Computed values

tetragonal Al3Cu2Ag (space group #123)
functional: PET-OMat-S (machine-learned potential)
lowest optical phonon frequency at Γ (imaginary shown as negative): 43.68 1/cm

orthorhombic Nb3N5 (space group #63), +2.4% uniaxial deformation along [100]
functional: DFT-PBE
longest N bond length in the first coordination shell: 2.298 Å
mean transverse strain ε_trans: -0.845 %

trigonal TiSSe (space group #156), lattice fixed to that of HfSSe
functional: optB88-vdW
elastic modulus C33: 12.91 GPa
elastic modulus C44: 5.82 GPa

CoZrSi2 (space group Pmn21)
functional: r2SCAN+rVV10
near-Fermi-level density of states (DOS, window half-width ≈ 0.2 eV): 0.428 states/eV per atom

hexagonal Sn3Pt2 (space group #194)
functional: PET-OMat-S (machine-learned potential)
ΔHf: -0.51 eV atom⁻¹

orthorhombic Mn3La3Sb4 (space group #43)
functional: DFT-PBE
volume per atom: 25.5 Å³/atom

alpha-quartz SiO2 (space group #154)
functional: revTPSS
volume per atom: 13.2 Å³/atom
measured: volume 12.56 Å³/atom (diffraction)

cubic As (space group #229)
functional: DFT (LDA)
volume per atom: 18.0 Å³/atom
measured: As (R-3m): volume 21.30 Å³/atom (4 K, diffraction)

tetragonal TiBaO3
functional: DFT-PBEsol
volume per atom: 12.7 Å³/atom
measured: volume 12.81 Å³/atom (298 K, diffraction)

Cd2Zn3S4Se (space group R3m), at 1.5 GPa
functional: DFT-PBEsol
volume per atom: 21.6 Å³/atom

orthorhombic Hf2La2O7 (space group #36)
functional: DFT-PBEsol
calculated direct gap Eg,dir: 3.976 eV

monoclinic Sc2GeSiO7 (space group #8), +1.6% equibiaxial strain in (010)
functional: PET-OMAD-S (machine-learned potential)
volume per atom: 12.1 Å³/atom

Fe9Pt2Ge (space group Cmmm), -0.5% uniaxial strain along [100]
functional: DFT-PBE
magnetization M: 1.92 Bohr magnetons per atom

orthorhombic ordered Sn0.25Ge0.75Se (space group #65)
functional: DFT-PBEsol
calculated density: 5.983 g/cm³
mean nearest-neighbour distance: 2.794 Å
cell parameter a: 8.018 Å
length of lattice vector b: 11.32 Å
c-axis length: 3.991 Å
avg. NN distance at the Se site (6 neighbors): 2.830 Å

orthorhombic CuNa2P (space group #63)
functional: GLLB-SC
calculated direct gap Eg,dir: 2.089 eV

rhombohedral BiSbSTe2 (space group #160)
functional: DFT (LDA)
ΔHf: -0.26 eV atom⁻¹

monoclinic TiVGeSi3 (space group #5)
functional: revPBE
remark: doubtful: it includes the strain energy of another functional's geometry
ΔHf: -0.39 eV atom⁻¹

trigonal ordered In0.25Ga0.75Te0.5Se0.5 (space group #156), +2% equibiaxial strain in (0001)
functional: PBE+D3(BJ)
remark: doubtful: the gap is so narrow that the bands may be crossed or inverted
calculated direct gap Eg,dir: 0.187 eV

ThCr2Si2-type Ir2YSi2, under 6 GPa pressure
functional: DFT (LDA)
volume per atom: 15.4 Å³/atom
measured: Ir2YSi2 (P4/nmm) at ambient pressure: volume 16.12 Å³/atom (293 K, diffraction)

ordered InTe0.5Se0.5, isolated sheet, +1% in-plane uniaxial strain perpendicular to the shortest lattice vector
functional: DFT (LDA)
strain energy per atom: 0.505 meV/atom
uniaxial stress (tension positive): 0.486 N/m

CoCl2, isolated sheet, uniaxial strain of -0.75% parallel to the shortest primitive vector
functional: HSE03
calculated bandgap: 3.56 eV

Ta2CN (space group P-6m2), +2.4% uniaxial strain along [0001]
functional: DFT-PBE
calculated bandgap: 0.00 eV

tetragonal MoTaN2 (space group #123), lattice fixed to that of TaNbN2
functional: TPSS
magnetization M: 0.00 Bohr magnetons per atom

Li2CoCl4 (space group Cmmm), -4.5% biaxial strain in the (001) plane
functional: DFT-r2SCAN
remark: doubtful
mh* (harmonic average over directions): 6.447 m_e